First-principles data

SrGeO4H2 in I-42d by DFT-r2SCAN -> volume 11.3 Å³/atom
BaPdS2 in Cmcm by r2SCAN+rVV10 -> volume 25.3 Å³/atom
La4PtTe3 in Cmmm by DFT-r2SCAN -> volume 33.1 Å³/atom
NaCl-type PSc by DFT-r2SCAN -> volume 18.8 Å³/atom; vs measured: volume 18.74 Å³/atom (diffraction)
SrRuO4 in I41/a by DFT-r2SCAN -> volume 14.6 Å³/atom
Ba3FeO9Ta2 in #164 by DFT-r2SCAN -> volume 13.8 Å³/atom
Ag4Ca3 in #148 by DFT-PBEsol -> volume 23.5 Å³/atom
BaSrMgAs2 in Cmc21 by r2SCAN+rVV10 -> volume 30.1 Å³/atom
Cs2Zr(BO3)2 in R-3m by DFT-r2SCAN -> volume 16.0 Å³/atom
calcite-type BFeO3 in #167 by DFT-r2SCAN -> volume 8.9 Å³/atom; vs measured: volume 8.95 Å³/atom (diffraction)
Mg3GaN in Pm-3m by DFT-r2SCAN -> volume 15.4 Å³/atom
OsP4 in #20 by DFT-r2SCAN -> volume 15.6 Å³/atom
Pr4SiTe3 in #139 by r2SCAN+rVV10 -> volume 31.8 Å³/atom
Ca2La3N4 in #12 by optB86b-vdW -> volume 19.6 Å³/atom
InSbSe in #12 by r2SCAN+rVV10 -> volume 28.4 Å³/atom
GaK3S3 in #14 by DFT-r2SCAN -> volume 28.8 Å³/atom